With DFT-PBE, we obtain for a neutral Al-on-Ti antisite in Ti2GaAl (space group Pmmm) (32-atom cell, from the pure elements) a formation energy of 0.4 eV.
Calculations on the point defect Hg_Al (site 1 of 2) in rhombohedral aluminum carbide (1/16 substitution) with DFT-PBEsol yield a calculated widest gap near the Fermi level of 0.528 eV and a calculated gap between filled and empty levels of 0.000 eV. In experiments on undoped Al4C3 (R-3m), the band gap is 2.3 eV (single crystal, optical absorption).
With DFT-PBE, we obtain for a sheet of TaSe2 a work function of 5.4 eV.
Calculations on the (110) facet of AgSe (space group F-43m) (10.5 Å slab) with DFT-PBEsol yield a work function of 5.9 eV.
With DFT-PBEsol, we obtain for the (11-20) surface of rhombohedral Bi (space group R-3m) (9.2 Å film) a surface energy of 0.4 J/m². Experimentally, Bi (phase not stated) has a mean surface energy of 0.55 J/m² (523 K, approximate value).
With HSE06@PBE, we obtain for an atomically thin sheet of orthorhombic germanium selenide (number of layers: 2) a calculated band gap of 1.6 eV. When GeSe (Pnma) is measured, the band gap is 1.26 eV (nanostructure, 4 layers, diffuse reflectance).
Calculations on a neutral Al-on-Y antisite (site 1 of 2) in Y2ScAlN4 (space group P2/m) (32-atom cell, from the pure elements) with SevenNet-0 (machine-learned potential) yield a formation energy of 1.6 eV.
Calculations on the (10-10) facet of CuAl3 (space group P-3m1) (7.3 Å slab) with DFT-PBEsol yield a density of states within about 0.2 eV of the Fermi level of 0.315 states/eV per atom.